When GeVN<sub>2</sub>F<sub>2</sub> [Pm] is calculated with PBEsol, the density ρ is 4.530 g/cm³, the average nearest-neighbor distance is 1.911 Å, the lattice parameter a is 4.748 Å, the cell length b is 2.894 Å, the length of lattice vector c is 5.099 Å and the lattice angle β of the conventional cell is 97.28 degrees. When SnH<sub>2</sub> [I4/mmm] is calculated with PBEsol, the density ρ is 5.511 g/cm³, the average nearest-neighbor distance is 2.279 Å, the lattice parameter a is 3.666 Å, the length of lattice vector c is 5.414 Å and the average Sn-site bond length (8 nearest neighbors) is 2.279 Å. When Fe15Co [Pm-3m] (+2% uniaxial strain along [001]) is calculated with PBEsol, the density ρ is 8.447 g/cm³, the average nearest-neighbor distance is 2.426 Å, the shortest Fe nearest-neighbour distance is 2.425 Å, the longest center-to-vertex distance in the Fe coordination polyhedron is 2.432 Å and the average lateral strain is -0.657 %. When CdHg<sub>2</sub>Se<sub>3</sub> [P3m1] is calculated with PBE, the density ρ is 6.811 g/cm³, the average nearest-neighbor distance is 2.702 Å, the lattice parameter a is 4.421 Å, the length of lattice vector c is 10.81 Å and the average Se-site bond length (4 nearest neighbors) is 2.706 Å. When GeSiO<sub>4</sub> [Cmmm] is calculated with PBEsol, the density ρ is 5.239 g/cm³, the average nearest-neighbor distance is 1.815 Å, the lattice parameter a is 6.084 Å, the cell length b is 6.140 Å, the length of lattice vector c is 2.795 Å and the average Ge-site bond length (6 nearest neighbors) is 1.886 Å. We ran PBEsol on normal spinel Mg2TiO4 [Fd-3m] and found that its density ρ is 3.623 g/cm³, its average nearest-neighbor distance is 1.907 Å, its lattice parameter a is 8.379 Å and its average Mg-site bond length (6 nearest neighbors) is 2.082 Å. Experimentally, Mg2TiO4 (Fd-3m) has a density of 3.53 g/cm³ (298 K) and a = 8.44 Å (spinel, inverse spinel). We ran PBE+D3(BJ) on AlBP<sub>2</sub> [P-6m2] and found that its density ρ is 2.137 g/cm³, its average nearest-neighbor distance is 2.097 Å, its lattice parameter a is 3.632 Å and its average P-site bond length (3 nearest neighbors) is 2.097 Å. When MgZn<sub>5</sub>S<sub>3</sub>Se<sub>3</sub> [Pm] is calculated with PBEsol, the density ρ is 4.441 g/cm³, the average nearest-neighbor distance is 2.368 Å, the lattice parameter a is 6.786 Å, the cell length b is 3.915 Å, the length of lattice vector c is 9.631 Å and the lattice angle β of the conventional cell is 90.07 degrees. We ran PBEsol on rock-salt tin(II) telluride and found that its density ρ is 6.584 g/cm³, its average nearest-neighbor distance is 3.143 Å, its lattice parameter a is 6.287 Å and its average Sn-site bond length (6 nearest neighbors) is 3.143 Å. When SnTe (Fm-3m) is measured, the density is 6383 kg/m³, or 6.383 g/cm³ (rock salt, 300 K) and a = 6.31 Å (single crystal, single-crystal X-ray diffraction). When GaAlAs<sub>2</sub> [Pmn2<sub>1</sub>] is calculated with PBE, the density ρ is 4.337 g/cm³, the average nearest-neighbor distance is 2.481 Å, the lattice parameter a is 4.059 Å, the cell length b is 8.114 Å, the length of lattice vector c is 5.734 Å and the average As-site bond length (4 nearest neighbors) is 2.484 Å. We ran PBE on Y<sub>3</sub>TaO<sub>7</sub> [Cmmm] and found that its density ρ is 6.165 g/cm³, its average nearest-neighbor distance is 2.105 Å, its lattice parameter a is 7.413 Å, its cell length b is 10.61 Å, its length of lattice vector c is 3.832 Å and its mean first-shell distance ⟨R⟩ for the Y site is 2.381 Å. When BiNbTe5 [Pm] is calculated with PBE, the density ρ is 4.161 g/cm³, the average nearest-neighbor distance is 2.702 Å, the lattice parameter a is 7.442 Å, the cell length b is 5.962 Å, the length of lattice vector c is 8.552 Å and the lattice angle β of the conventional cell is 98.70 degrees. We ran PBE on OsBC [P-6m2] and found that its density ρ is 12.48 g/cm³, its average nearest-neighbor distance is 1.946 Å, its lattice parameter a is 2.709 Å, its length of lattice vector c is 4.459 Å and its average Os-site bond length (12 nearest neighbors) is 2.716 Å. When AlPN<sub>2</sub> [P3m1] is calculated with PBE+D3(BJ), the density ρ is 3.226 g/cm³, the average nearest-neighbor distance is 1.812 Å, the lattice parameter a is 2.875 Å, the length of lattice vector c is 24.73 Å and the mean first-shell distance ⟨R⟩ for the P site is 1.844 Å. When S (sulphur) [P3<sub>2</sub>21] is calculated with PBE+D3(BJ), the density ρ is 2.283 g/cm³, the average nearest-neighbor distance is 2.088 Å, the length of lattice vector c is 4.432 Å and the minimum pair distance r<sub>min</sub> around S sites is 2.088 Å. In the lab, S (rhombic α, Fddd) shows a density of 2.07 g/cm³ (293 K). We ran PBE on In<sub>5</sub>N<sub>2</sub>Sb<sub>3</sub> [I-4m2] and found that its density ρ is 5.978 g/cm³, its average nearest-neighbor distance is 2.503 Å, its lattice parameter a is 4.120 Å, its length of lattice vector c is 31.66 Å and its average N-site bond length (4 nearest neighbors) is 2.307 Å. When CoIrAl<sub>2</sub> [Fm-3m] is calculated with PBE, the density ρ is 9.900 g/cm³, the average nearest-neighbor distance is 2.552 Å, the lattice parameter a is 5.894 Å and the average Co-site bond length (8 nearest neighbors) is 2.552 Å. We ran PBE on ScRuFe<sub>2</sub>O<sub>6</sub> [R3] and found that its density ρ is 5.433 g/cm³, its average nearest-neighbor distance is 1.973 Å, its lattice parameter a is 5.120 Å, its length of lattice vector c is 14.29 Å and its average Sc-site bond length (6 nearest neighbors) is 2.122 Å. We ran r2SCAN on BaSrNiWO6 [F-43m] (-1.6% uniaxial strain along [001]) and found that its density ρ is 7.385 g/cm³, its average nearest-neighbor distance is 2.111 Å, its shortest Sr nearest-neighbour distance is 2.810 Å, its longest center-to-vertex distance in the Sr coordination polyhedron is 2.839 Å and its average lateral strain is 0.495 %. When WSe<sub>3</sub> (tungsten triselenide) [P4/nmm] is calculated with PBE, the density ρ is 4.595 g/cm³, the average nearest-neighbor distance is 2.359 Å, the lattice parameter a is 6.702 Å, the length of lattice vector c is 6.770 Å and the mean first-shell distance ⟨R⟩ for the Se site is 2.415 Å. When K<sub>6</sub>CTe [P-6m2] is calculated with PBEsol, the density ρ is 2.047 g/cm³, the average nearest-neighbor distance is 3.174 Å, the lattice parameter a is 5.850 Å, the length of lattice vector c is 10.24 Å and the average Te-site bond length (5 nearest neighbors) is 3.426 Å. We ran LDA on IrNi<sub>2</sub>AgAl<sub>4</sub> [P4/mmm] and found that its density ρ is 8.428 g/cm³, its average nearest-neighbor distance is 2.548 Å, its lattice parameter a is 4.189 Å, its length of lattice vector c is 5.899 Å and its average Ir-site bond length (8 nearest neighbors) is 2.534 Å. When Cs<sub>2</sub>Ba<sub>2</sub>Cl<sub>5</sub>Br [Cmmm] is calculated with PBEsol, the density ρ is 3.088 g/cm³, the average nearest-neighbor distance is 3.093 Å, the lattice parameter a is 11.93 Å, the cell length b is 12.35 Å, the length of lattice vector c is 5.822 Å and the average Ba-site bond length (6 nearest neighbors) is 3.016 Å. We ran PBE on YInGa<sub>2</sub>N<sub>4</sub> [Cm] and found that its density ρ is 6.747 g/cm³, its average nearest-neighbor distance is 2.112 Å, its lattice parameter a is 10.65 Å, its cell length b is 3.190 Å, its length of lattice vector c is 5.815 Å and its lattice angle β of the conventional cell is 96.05 degrees.